DFT results

HSE06+D3(BJ) gives P2OS2 [Cmc21, #36] a cell volume per atom of 19 Å3/atom. PET-OMat-S (machine-learned potential) gives potassium silver fluoride (KAgF2) [P63/mmc, #194] (-3% biaxial strain in the (11-20) plane) a cell volume per atom of 17 Å3/atom. PBEsol+U gives dicalcium stannate [I4/mmm, #139] a cell volume per atom of 14 Å3/atom. Measurements on Ca2SnO4 (Pbam) find a volume of 13.02 Å³/atom (diffraction). DFT-HSE06 gives the Nb-Ag-Au compound Nb10AgAu [C2/m, #12] a cell volume per atom of 18 Å3/atom.